DFT results

[mBJ] MgZnO2 in R-3m, -0.8% uniaxial deformation along [1-100]: calculated direct gap E_g,dir = 4.825 eV; vs experimental value: MgZnO2 (alloy, P63mc): band gap = 4.5 eV (film)
[HSE06@PBE] CsCl-type CsI in Pm-3m: calculated direct gap E_g,dir = 4.781 eV; vs experimental value: band gap = 6.4 eV (host lattice of activated phosphor)